Computed values

At the DFT (PBEsol) level, Ti₃Ni₃BSi₂ (P-62m, No. 189) shows an enthalpy of formation of -0.5 eV per atom.

According to HSE06@PBE, the (100) face of NaInSeTe (C2/m, No. 12) (4.0 Å thick film) has a conduction band minimum below the vacuum level of 3.3 eV.

According to PET-OMat-S (machine-learned potential), Fe₂GaN₃ (Imm2, No. 44) has a minimum optical phonon frequency ω_min at the Γ point (imaginary modes negative) of 150.0 cm-1.

At the DFT (PBE) level, the (001) face of Fe₂Co (Fmmm, No. 69) (18.1 Å thick film) shows a calculated band gap of 0.0 eV.

According to DFT (PBEsol), BaAu₅ (P6/mmm, No. 191) (remark: doubtful: the k-mesh, or the interpolation on it, may be too coarse) has a lattice parameter along the a axis of 5.697 Å, a lattice parameter c of 4.563 Å, a theoretical density of 14.53 g/cm3, a ⟨d_NN⟩ of 2.892 Å and an average distance between Ba and its 18 nearest neighbours of 3.529 Å. In experiments on it, a = 5.69, c = 4.542 Å (diffraction).

At the DFT (PBEsol) level, HfZrN2 (P-6m2) shows a K_0 of 275 GPa.

At the PBE+D4 level, the (10-10) face of zincite (zinc oxide) (14.2 Å thick film) (remark: doubtful: it includes the strain energy of another functional's geometry) shows a γ_surf of 1.1 J/m2.

At the DFT (PBE) level, ordered Al₀.₆₂₅In₀.₃₇₅P₀.₇₅As₀.₂₅ (C2, No. 5) shows a directionally averaged hole effective mass (harmonic mean) of 0.248 m0, a VRH shear modulus G of 38.51 GPa, a VRH Young's modulus of 97.59 GPa, a Γ-point frequency of the computational cell's topmost phonon branch of 422.9 cm-1 and a ΔH_mix relative to In₄P₃As (I212121) and Al₄P₃As (I212121) of 14.87 meV atom⁻¹.

According to hybrid DFT (HSE06), the (010) face of lutetium tantalate (Pc, No. 7) (15.1 Å thick film) has a calculated minimum direct band gap of 5.450 eV.

At the PBE+D3(BJ) level, the (11-20) face of cesium oxide (R-3m, No. 166) (8.5 Å thick film) shows an IP of 2.0 eV.

According to HSEsol, a nanosheet of ordered InSb₃Se₃Te₂.₅S₀.₅ has an IP of 5.7 eV.

According to DFT (PBE), a neutral C vacancy in Si7C (P-43m) (32-atom cell) has a DOS within ~0.4 eV of E_F of 0.252 states/eV per atom.

At the DFT (PBE) level, a neutral vacancy on the C sublattice (V_{C}) (site 4 of 5) in ordered Sn₀.₂Si₀.₈C (R3m, No. 160) (40-atom supercell, elemental reference states) shows a defect formation energy of 2.9 eV.

According to DFT (PBE), a neutral S vacancy in MnS (R-3m) (28-atom cell, Mn-rich) has a defect formation energy of 1.9 eV.

At the DFT (PBE) level, the (100) surface of alpha-cristobalite-like CO2 (P41212) (10.2 Å film) shows a ⟨d_NN⟩ of 1.323 Å, a film thickness (nucleus to nucleus) of 11.12 Å and a shortest interatomic distance of 1.184 Å.

At the GFN1-xTB (tight binding) level, ordered Ga₀.₇₅Al₀.₂₅N (Pm, No. 6) shows a volume per atom of 13 Å³ per atom.

According to PBE0@PBE, the (110) face of cubic zinc selenide (6.0 Å thick film) has an IP of 6.7 eV. Experiment gives it an ionisation energy of 6.82 eV ((110) face).

At the DFT (PBEsol) level, HfSn₃O₈ (P2/m, No. 10) shows a lattice parameter along the a axis of 4.791 Å, a unit cell dimension b of 3.206 Å and a lattice parameter c of 9.577 Å.

At the DFT (PBE) level, the (110) face of LaSO (Cmce, No. 64) (10.7 Å thick film) shows a conduction band minimum below the vacuum level of 1.7 eV.

According to PBE+D3, Br substituting for S in Hg2STe (P-4m2) (under -0.5% of biaxial strain in the (001) plane, 25% Br) has a calculated energy gap between occupied and unoccupied states of 0.000 eV.

According to DFT (PBE), the (11-20) face of ordered PbSe₀.₂Te₀.₈ (R-3m, No. 166) (4.5 Å thick film) has a conduction band minimum below the vacuum level of 3.4 eV.

According to r2SCAN+D3(BJ)-ATM, the (100) face of ordered In₀.₅Ga₀.₅Sb (Pmn2₁, No. 31) (8.9 Å thick film) has a γ_surf of 0.6 J/m2.

According to WC, a neutral O vacancy (site 6 of 8) in Sn4Si3GeO16 (Imm2) (24-atom cell, from the pure elements) (remark: doubtful: it includes the strain energy of another functional's geometry) has a defect formation energy of 3.9 eV.

According to DFT (PBEsol), BaMg2Pb2 (P4/nmm) has a calculated band gap of 0.0 eV.

At the DFT (LDA) level, a film with its surfaces parallel to the (100) planes of FeCoNi (~12 Å thick ({0001} of the parent hexagonal lattice)) shows a work function Φ of 5.4 eV.

According to DFT (PBE), ordered Hf₀.₂₅Zr₀.₂₅Ti₀.₅O₂ (P2, No. 3) has a Γ-point frequency of the computational cell's topmost phonon branch of 776.0 cm-1 and a ΔH_mix relative to ZrTiO₄ (Pnc2) and HfTiO₄ (Pnc2) of 0.415 meV atom⁻¹.

According to SevenNet-0 (machine-learned potential), ordered W₀.₇₅Mo₀.₂₅S₁.₂₅Te₀.₅Se₀.₂₅ (Pm, No. 6) (remark: doubtful: it includes the strain energy of another functional's geometry) has an enthalpy of formation of -0.7 eV per atom.

At the BLYP level, a neutral vacancy on the Sn sublattice (V_{Sn}) in Cu₃Sn (P6₃/mmc, No. 194) (24-atom supercell, Cu-rich conditions) (remark: doubtful: it includes the strain energy of another functional's geometry) shows a defect formation energy of 0.3 eV.

At the vdW-DF level, the (100) surface of TiPdSi2 (Pmn21) (7.8 Å film) shows a work function Φ of 4.4 eV.

According to DFT (PBEsol), Ge on the P site (Ge_{P}) (8-fold site) in Sr₃P₄ (Cc, No. 9) (1 out of 16) (remark: doubtful) has a net spin magnetic moment per cell of 0.926 Bohr magnetons.

According to rev-vdW-DF2, Sb substituting for Te (site 1 of 3) in Mo2SeTe3 (Pmm2) (1 in 12) has a lattice parameter along the a axis of 3.464 Å, a lattice parameter c of 6.008 Å, an average distance from the dopant site to its 3 nearest neighbors of 2.776 Å and a volume change per atom of -0.894 %.

According to PBE+D3(BJ), Nb2Mo2Se5Te3 (Pm) has a lattice parameter along the a axis of 5.944 Å, a unit cell dimension b of 3.422 Å and a lattice parameter c of 13.03 Å.